{"formula": "monoclinic Mn3IrRhS8", "sg": "Cm, No. 8", "case": "under an applied pressure of 4 GPa", "xc": "DFT (PBEsol)", "calculated VBM–CBM gap [eV]": 0.00}
{"formula": "WSSe", "sg": "P3m1", "case": "P3m1 order with 13% unlike pairs", "observed": "WSSe (R3m): optical gap 1.84 eV (film, 1 layer, photoluminescence band centre)", "xc": "HSE06+D3", "calculated VBM–CBM gap [eV]": 1.37}
{"formula": "C6H2Ga2Cl2O4", "sg": "P-1", "xc": "rVV10", "calculated VBM–CBM gap [eV]": 0.92}
{"formula": "ScNi3B2", "sg": "P6/mmm", "xc": "DFT (PBEsol)", "calculated VBM–CBM gap [eV]": 0.00}
{"formula": "cubic CaSiO3 perovskite", "sg": "Pm-3m, No. 221", "case": "-2.25% equibiaxial strain in (001), other strain components zero", "xc": "hybrid DFT (HSE06)", "calculated VBM–CBM gap [eV]": 6.52}
{"formula": "hexagonal Mo3NbSe8", "sg": "P-6m2, No. 187", "xc": "DFT-LDA", "calculated VBM–CBM gap [eV]": 0.00}
{"formula": "orthorhombic Pb3STe2", "sg": "Immm, No. 71", "case": "+3% equibiaxial strain in (010), other strain components zero", "xc": "DFT (PBEsol)", "calculated VBM–CBM gap [eV]": 0.40}
{"formula": "Ir2C", "sg": "Pnnm", "case": "on the lattice of Co2C", "xc": "DFT (PBEsol)", "calculated VBM–CBM gap [eV]": 0.00}
{"formula": "orthorhombic MoOs3", "sg": "Pmmn, No. 59", "case": "same cell size and shape as CrOs3", "xc": "HSE12s+SOC", "calculated VBM–CBM gap [eV]": 0.00}
{"formula": "BeCd3S4", "sg": "I-42m", "xc": "hybrid DFT (HSE06)", "calculated VBM–CBM gap [eV]": 2.72}
{"formula": "cubic Ga4As3Bi", "sg": "P-43m, No. 215", "xc": "hybrid DFT (HSE06)", "calculated VBM–CBM gap [eV]": 0.31}
{"formula": "antifluorite K2ReCl6", "sg": "Fm-3m", "case": "+3% uniaxial strain along [001]", "xc": "hybrid DFT (HSE06)", "remark": "not the ground state", "calculated VBM–CBM gap [eV]": 2.77}
{"formula": "V2Se3Te", "sg": "R3m", "xc": "MN15-L", "calculated VBM–CBM gap [eV]": 0.00}
{"formula": "trigonal AgAlS2", "sg": "P3m1, No. 156", "case": "[11-20] axis strained by +1%, remaining dimensions unchanged", "observed": "unstrained AgAlS2 (chalcopyrite, I-42d): band gap 3.13 eV", "xc": "WC", "calculated VBM–CBM gap [eV]": 1.65}
{"formula": "Pb5CdSe3Te3", "sg": "P3m1", "case": "-1.5% biaxial strain in the (11-20) plane", "xc": "rev-vdW-DF2", "calculated VBM–CBM gap [eV]": 0.52}
{"formula": "orthorhombic AgCu2GaS4", "sg": "Pmn21, No. 31", "case": "-1% axial strain in the [001] direction", "xc": "DFT (PBEsol)", "calculated VBM–CBM gap [eV]": 0.00}